crystal, symmetry, case, functional, result, expt.
hexagonal tin (Sn), "P6_3/mmc, no. 194", -, GFN1-xTB (tight binding), compression modulus 58 GPa, "Sn (tetragonal, I41/amd): bulk modulus 58 GPa (298 K)"
cubic W4K3O12, "Im-3m, no. 229", -, r2SCAN, N(E) within ~0.4 eV of EF 0.175 states/eV per atom, -
double perovskite BiYBa2O6, "Fm-3m, no. 225", -, GW (G₀W₀@PBEsol), calculated direct band gap 3.907 eV, -
hcp iridium, "P6_3/mmc, no. 194", -2% biaxial strain in the (0001) plane, PBEsol, atomic volume 13.8 A^3/atom, unstrained Ir (Fm-3m): volume 14.15 Å³/atom (diffraction)
trigonal CrMo2N3, "P-3m1, no. 164", at 1.5 GPa, PBEsol, lattice parameter along the a axis 2.873 angstrom; unit cell dimension c 7.883 angstrom; mass per unit volume 8.427 g/cm3; mean nearest-neighbour (NN) spacing 2.092 angstrom; mean distance between the chromium site and the 6 closest atoms 2.026 angstrom, -
orthorhombic MoTi3CN, "Imm2, no. 44", +1.5% uniaxial strain along [010], AM05, N(E) within ~0.2 eV of EF 0.468 states/eV per atom, -
β-lead fluoride, -, +1.2% biaxial strain in the (001) plane, vdW-DF, atomic volume 19.0 A^3/atom, unstrained PbF2 (Fm-3m): volume 17.38 Å³/atom (diffraction)
orthorhombic Zn2Mg3S5, "Immm, no. 71", -, PET-OMat-S (machine-learned potential), atomic volume 17.4 A^3/atom, -